Benchmark for C23H16 (P-1)

### Volume
| source | value | notes |
|---|---|---|
| r²SCAN+rVV10 | 9.27 Å³/atom | calculated |
| measured | 9.84 Å³/atom | 296 K, diffraction |